At the PBE0 level, a neutral Sb-on-In antisite in zinc-blende InSb [F-43m] (32-atom cell) shows a total spin magnetic moment of the cell of 0.000 Bohr magnetons and a largest local magnetic moment (spin contribution) of 0.000 Bohr magnetons.
According to r2SCAN+D3(BJ), gallium-I (remark: doubtful) has an average v_F of 7.697 10⁵ m/s.
At the r2SCAN+SOC level, In2Sr4PN [Amm2, orthorhombic] shows a DOS near E_F (about ±0.2 eV) of 0.461 states/eV per atom.
According to PBEsol, a neutral Zn vacancy (site 2 of 2) in MgZn2O3 [P31m] (36-atom cell, from the pure elements) has a ΔE_f of 6.09 eV.
According to PET-MAD-S 1.6 (machine-learned potential), the (001) surface of C49 TiSi2 [Cmcm] (7.1 Å film) has a surface energy σ of 1.86 J/m^2.
According to PBE+D3(BJ), GaIn3Se3S [Pm, monoclinic] has a B_0 of 29 GPa.
According to LDA, GeSb2S2Te2 [R3m, rhombohedral] has an elastic tensor component C44 of 41.35 GPa and an isotropic Poisson ratio (VRH) of 0.252.
At the LDA level, zinc-blende SiGe shows a calculated minimum vertical band gap of 1.715 eV.
According to MACE-MPA-0 (machine-learned potential), Al4GaAs5 [Imm2, orthorhombic] (remark: without LO-TO splitting) has a top zone-centre optical mode of 338 1/cm.
At the PET-MAD-S 1.6 (machine-learned potential) level, the (110) surface of rock-salt ScN [Fm-3m] (14.2 Å film) shows a surface energy σ of 3.05 J/m^2.
At the PBEsol level, Ga2SrH2 [P-3m1, trigonal] shows a DOS near E_F (about ±0.4 eV) of 0.061 states/eV per atom.
At the PBEsol level, BiBa2Sb2 [Immm, orthorhombic] shows an atomic volume of 35.8 Å^3/atom. In experiments on BiBa2Sb2 (Immm), the volume is 36.55 Å³/atom (293 K, diffraction).
At the PBE level, a (001)-oriented orthorhombic molybdenum monoboride surface (7.7 Å thick film) shows a calculated bandgap of 0.00 eV. In experiments on bulk MoB (β, Cmcm), the band gap is 0 eV (metallic, no gap).
At the LDA level, a neutral Al vacancy (VAl) in AlScN2 [Pna21, orthorhombic] (32-atom supercell) shows a total spin magnetic moment of the cell of 3 Bohr magnetons and a largest local magnetic moment (spin contribution) of 0.671 Bohr magnetons.
According to LDA, a (001)-oriented Cu2NbTi surface [P2/m, monoclinic] (8.8 Å thick film) (remark: doubtful: it includes the strain energy of another functional's geometry) has a surface energy σ of 2.42 J/m^2.
According to PET-MAD-S 1.6 (machine-learned potential), the (11-20) surface of K2ClI [R-3m] (4.5 Å film) has a surface energy σ of 0.21 J/m^2.
At the SevenNet-l3i5 (machine-learned potential) level, Mg substituting for Zn in CdZnO2 [P-4m2] (1 in 8) shows a ΔE_sub of -2.37 eV.
According to PBEsol, Ga at the Si position (GaSi) (site 2 of 3) in Sn2Si3C5 [R3m, rhombohedral] (1 of 9 replaced) has a ΔE_sub of 1.66 eV.
At the PBE level, a (11-20)-oriented Hg2SSe surface [P3m1, trigonal] (8.7 Å thick film) shows a calculated bandgap of 0.92 eV.
According to vdW-DF-cx, a sheet of WMoS4 [C2/m] (1 layer) has an electron affinity (EA) of 4.17 eV.
At the rev-vdW-DF2 level, a two-dimensional crystal of Cr2SbBr2I [Pmm2, orthorhombic] (2 ML) shows a ⟨d_NN⟩ of 2.592 Å, a thickness d from the bottommost to the topmost atom of 13.77 Å and an average layer-to-layer distance of 7.840 Å.
According to PBE, a (11-20)-oriented In2SbBi surface [R3m, rhombohedral] (4.8 Å thick film) has an E_vac − E_VBM of 4.60 eV.
At the MACE-MPA-0 (machine-learned potential) level, a neutral O vacancy (VO) (site 2 of 4) in orthorhombic lanthanum tantalate (pure-element reservoirs, 24-atom supercell) shows a ΔE_f of 6.43 eV.
At the PET-OMAD-S (machine-learned potential) level, Hf2Zr3C2N3 [Immm] shows a lowest zone-center optical phonon frequency (negative if imaginary) of 110.8 1/cm.
According to PBEsol, the (100) surface of ZrTiO4 [Pmma] (7.8 Å film) has an electron affinity (EA) of 4.27 eV.
According to PBEsol, a (010)-oriented HgPb3SeTe3 surface [Amm2, orthorhombic] (6.1 Å thick film) has a ⟨d_NN⟩ of 2.816 Å, a film thickness (nucleus to nucleus) of 5.370 Å and a shortest interatomic distance of 2.744 Å.
At the RPBE level, a neutral Sn-on-Ge antisite in GeSi3C3Sn [P3m1] (32-atom cell, from the pure elements) (remark: doubtful: it includes the strain energy of another functional's geometry) shows a ΔE_f of 1.63 eV.
At the PBEsol level, BaPd2SbBi [Pmm2, orthorhombic] shows a DOS near E_F (about ±0.4 eV) of 0.529 states/eV per atom.
According to HSE06+D3(BJ), Zn2CdMg3O6 [P3m1, trigonal] has a calculated largest spacing between adjacent energy levels near the Fermi level of 2.470 eV and a calculated energy gap between occupied and unoccupied states of 2.470 eV.
At the PET-OMAD-S (machine-learned potential) level, GeBiTe2 [R-3m, rhombohedral] shows a lowest zone-center optical phonon frequency (negative if imaginary) of 65.17 1/cm.
At the PET-OMAD-S (machine-learned potential) level, NbTaP2 [Pc, monoclinic] shows an atomic volume of 15.5 Å^3/atom.
At the SevenNet-0+D3(BJ) (machine-learned potential) level, In2SiGeO7 [Imma, orthorhombic] shows a B_0 of 218 GPa.